Computed values

RPBE run on HfAu3 in Pmmn finished: lattice parameter a = 4.898 Å, b-axis lattice constant = 6.161 Å, c = 4.992 Å
r2SCAN+D4 run on tetragonal pentatantalum trisilicide finished: lattice parameter a = 6.518 Å, c = 11.835 Å [expt.: a = 6.517, c = 11.873 Å (diffraction)]